HoNiC2 (Amm2): theory against experiment

### Volume
| source | value | notes |
|---|---|---|
| GGA-PBE | 12.06 Å³/atom | calculated |
| r²SCAN | 11.86 Å³/atom | calculated |
| experiment | 11.90 Å³/atom | diffraction |